DFT results

With r2SCAN+rVV10, we obtain for MnGeTe3 [R-3] a volume of 28 Å³ per atom.
With DFT-r2SCAN, we obtain for SiP2O7 [P21/c] a volume of 9 Å³ per atom. In experiments on SiP2O7 (P63), the volume is 11.48 Å³/atom (diffraction).